Simulation summary

According to PBE+D3, In3PAsSb (space group Imm2) has an energy of formation of -0.19 eV per atom.
At the PBE level, SnAl2 (space group Pnnm) shows a density of states within about 0.2 eV of the Fermi level of 0.479 states/eV per atom.
According to r2SCAN, HfZr2Ti3N6 (space group C2/m) (biaxially strained by -1% in the (001) plane) has a lattice constant a of 9.796 Å, a lattice constant b of 4.387 Å, a lattice constant c of 6.292 Å, a density of 7.611 g/cm³, a mean distance to the nearest neighbour of 2.186 Å and a shortest distance from N to its first shell of neighbours of 2.170 Å.
At the PBE level, Sr2NbTiO6 (space group I4/m) shows a volume of 12.8 Å³ per atom.
At the PBEsol level, SnGeO4 (space group I4_1md) (biaxially strained by -1.5% in the (001) plane) (remark: doubtful) shows a mean electronic relative permittivity of 4.572 and a long-wavelength refractive index (mean over directions) of 2.138.
According to GFN1-xTB (tight binding), GeSi2N4 (space group Pm) (+3% equibiaxial strain in (001), other strain components zero) has a mean electron mass of 0.77 electron masses.
In experiments on ZrO2 (Fm-3m) at ambient pressure, the volume is 11.34 Å³/atom (diffraction). At the PBE level, cubic ZrO2 (space group Fm-3m) (at a pressure of 10 GPa) shows a volume of 10.7 Å³ per atom.
Experiment gives MnPd (CuAuI type, P4/mmm) an ordered moment of 4.4 μB (for Mn, 298 K, neutron diffraction). According to WC, MnPd (space group Pm-3m) has a density of states within about 0.4 eV of the Fermi level of 0.570 states/eV per atom and a largest spin moment on one atom of 3.891 μB.
Measurements on HfRh3 (Cu3Au type, Pm-3m) at ambient pressure find a band gap of 0 eV (a metal, no gap). According to rSCAN, HfRh3 (space group Pm-3m) (at a pressure of 10 GPa) has a theoretical band gap of 0.00 eV.
At the rev-vdW-DF2 level, TiReTe4 (space group P-6m2) (at a pressure of 2 GPa) shows a volume of 25.1 Å³ per atom.
At the PBE level, NiPt (space group I4_1/amd) (using the NiCu cell parameters) shows a mean distance to the nearest neighbour of 2.518 Å and a mean distance from the Pt site to its 12 nearest neighbours of 2.523 Å.
According to GFN1-xTB (tight binding), Ga3AlP3As (space group R3m) (biaxially strained by +1% in the (0001) plane) has a volume of 22.7 Å³ per atom.
At the r2SCAN+rVV10 level, Pb3HfZrTiO9 (space group P3m1) (remark: doubtful: it includes the strain energy of another functional's geometry) shows an energy of formation of -2.78 eV per atom.
At the PBE level, Hf3Zr2C4N (space group Cm) (remark: doubtful: it includes the strain energy of another functional's geometry) shows an energy of formation of -1.24 eV per atom.
According to PBEsol, Ba2MnFeO6 (space group P4/mmm) (-1.6% strain applied along the [100] axis) has a net moment of 0.68 μB per atom.
At the rev-vdW-DF2 level, MoWSSe3 (space group P3m1) (+1.5% strain applied along the [0001] axis) shows a volume of 20.1 Å³ per atom.